Simulation summary

| crystal | symmetry | case | observed | functional | remark | result |
|---|---|---|---|---|---|---|
| MnO3Si | R-3 | biaxially strained by +1.6% in the (0001) plane, cell otherwise fixed | - | HSE06 | without LO-TO splitting | highest optical phonon frequency at Γ 779 1/cm |
| GePdV | P-62m | - | - | MACE-MPA-0 (machine-learned potential) | not the ground state; doubtful: it relaxed to a cell whose proportions differ from the given one's by over 8% | B_0 150 GPa |
| Mg5OTe4 | I-4m2 | - | - | r2SCAN | - | lowest ω_opt(Γ) (< 0 if imaginary) 32.10 1/cm; direction-averaged optical dielectric constant 5.191; mean long-wavelength refractive index 2.278; linear birefringence (e-ray index minus o-ray index) 0.119 |
| Ge3Nb4SnZr4 | Amm2 | - | - | PBEsol | - | theoretical band gap E_g 0.00 eV |
| Al9Ta2Ti | Fmmm | - | - | r2SCAN | - | average DOS within approximately ±0.4 eV of the Fermi level 0.251 states/eV per atom |
| AsIS | C2/m | - | - | MACE-MPA-0+D3(BJ) (machine-learned potential) | without LO-TO splitting | highest optical phonon frequency at Γ 350 1/cm |
| MgNiO2 | Pmmm | - | - | SevenNet-0 (machine-learned potential) | - | volume per atom 9.5 Å³ per atom |
| wurtzite CdS | P63mc | +2% axial strain in the [0001] direction | unstrained CdS (wurtzite, P63mc): band gap 2.41 eV (300 K) | LC-ωPBE | - | theoretical minimum vertical band gap 6.981 eV |
| As2Si2TaV | P4mm | - | - | vdW-DF3-opt1 | - | average DOS within approximately ±0.2 eV of the Fermi level 0.268 states/eV per atom |
| Bi3BrI2Sr6 | C2/m | - | - | BLYP | - | theoretical band gap E_g 0.87 eV |
| AlRh | P4/mmm | - | AlRh (Pm-3m): density 8.1 g/cm³ (X-ray) | r2SCAN | - | D_calc 8.164 g/cm³; mean nearest-neighbour (NN) spacing 2.579 angstrom; unit-cell parameter a 2.978 angstrom; c lattice constant 2.980 angstrom; mean Rh-site bond distance (CN = 12) 2.712 angstrom |
| Cd2RuTi3 | P4/mmm | - | - | PET-OMat-S (machine-learned potential) | - | ΔH_f -0.21 eV/atom |
| O6SnTiZn2 | R3 | - | - | PBEsol | - | ΔH_f -1.99 eV/atom |
| CaNO2Ta | P4mm | - | CaNO2Ta (perovskite, Pnma): optical gap 2.4 eV (powder, 298 K, diffuse reflectance onset) | DD-r²SCANH | - | theoretical band gap E_g 4.01 eV |
| ZrRu2Sn | Fm-3m | - | - | PBEsol | - | lowest ω_opt(Γ) (< 0 if imaginary) 187.9 1/cm |
| As5GaP2Sb6 | R3m | - | - | r2SCAN | - | average DOS within approximately ±0.4 eV of the Fermi level 0.206 states/eV per atom |
| Co3SiTa8 | P422 | - | - | SevenNet-l3i5 (machine-learned potential) | - | ΔH_f -0.35 eV/atom |
| CaSc2Ru | P4/mmm | - | - | HSE06 | - | ΔH_f -0.39 eV/atom |
| ordered Al0.75In0.25Se | Pm-3m | - | - | LDA | doubtful | average DOS within approximately ±0.2 eV of the Fermi level 0.497 states/eV per atom |
| InBiS3 | Pnma | - | - | r²SCAN+D3(BJ)-ATM | doubtful | orientationally averaged effective hole mass (harmonic average) 0.853 m₀ |
| LiNiScSn | F-43m | - | - | DD-RSH-CAM | - | theoretical band gap E_g 0.39 eV |
| O4S2Ti3 | C2/m | - | - | HSE06+D3(BJ) | - | ΔH_f -2.51 eV/atom |
| Bi2S2Se | Immm | - | - | WC | doubtful | orientationally averaged effective hole mass (harmonic average) 0.249 m₀ |
| AsB2P | P-4m2 | under 16 GPa pressure | - | DD-RSH-CAM | - | theoretical band gap E_g 1.68 eV |
| wurtzite BP | - | (11-20)-plane biaxial strain: +0.75% | unstrained BP (zinc blende, F-43m): highest zone-centre phonon 794 cm⁻¹ (300 K, Raman scattering) | PBEsol | without LO-TO splitting | highest optical phonon frequency at Γ 804 1/cm |
| AlCaGaS4 | Cmcm | - | - | HSE06 | - | electron effective mass 0.48 m₀ |
| Ag2AlSbTe4 | I-4 | - | - | PET-OMat-S (machine-learned potential) | doubtful: the cell is unstable against strain in DFT | C44 5.50 GPa; Poisson's ratio from the Hill-averaged bulk and shear moduli 0.419; polycrystalline P-wave velocity 2.957 km/s; transverse sound velocity v_t of the polycrystalline aggregate 1.103 km/s; θ_D^el 114.2 K |
| IMgO6Tl | P312 | - | - | r²SCAN+rVV10 | - | ΔH_f -1.18 eV/atom |
| Ba5SSeTe3 | Cm | under +3.6% shear between [001] and [010] | - | MS-B86bl | - | theoretical minimum vertical band gap 2.273 eV |
| Ru2Al3 | P-3m1 | - | - | r²SCAN+D3(BJ) | - | theoretical band gap E_g 0.00 eV |
| Cu3Se2TaTe2 | Cmm2 | - | - | r2SCAN | without LO-TO splitting | highest optical phonon frequency at Γ 275 1/cm |
| In2O3 | C2/m | - | - | PBEsol | - | lowest ω_opt(Γ) (< 0 if imaginary) 63.54 1/cm |